{"formula": "WMo", "sg": "C2/m", "case": "+1.5% uniaxial strain along [010]", "xc": "PBEsol", "unit cell dimension a [Å]": 5.413, "unit-cell edge length b [Å]": 18.02, "c-axis lattice parameter [Å]": 2.713, "D_calc [g/cm3]": 14.89, "average nearest-neighbour interatomic distance [Å]": 2.706, "shortest W–neighbor distance in the first coordination shell [Å]": 2.707}
{"formula": "chalcopyrite copper aluminum ditelluride", "xc": "PBEsol", "unit cell dimension a [Å]": 6.014, "c-axis lattice parameter [Å]": 11.97, "D_calc [g/cm3]": 5.303, "average nearest-neighbour interatomic distance [Å]": 2.581, "observed": "a = 5.96, c = 11.78 Å (experimental value quoted from Hahn et al.), density = 5.5 g/cm³ (chalcopyrite)"}
{"formula": "Cd2In3GaO8", "sg": "R-3m", "case": "-0.8% biaxial strain in the (0001) plane", "xc": "PBE", "unit cell dimension a [Å]": 6.473, "c-axis lattice parameter [Å]": 15.75, "D_calc [g/cm3]": 6.686, "average nearest-neighbour interatomic distance [Å]": 2.118, "shortest O–neighbor distance in the first coordination shell [Å]": 2.064, "first-shell O bond distance (max.) [Å]": 2.217}
{"formula": "ordered Hf0.25Zr0.25Ti0.5O2", "sg": "Pm, No. 6", "case": "-1% (001) biaxial strain", "xc": "PBE", "unit cell dimension a [Å]": 4.699, "unit-cell edge length b [Å]": 3.098, "c-axis lattice parameter [Å]": 9.629, "D_calc [g/cm3]": 5.846, "average nearest-neighbour interatomic distance [Å]": 2.002, "shortest O–neighbor distance in the first coordination shell [Å]": 1.947}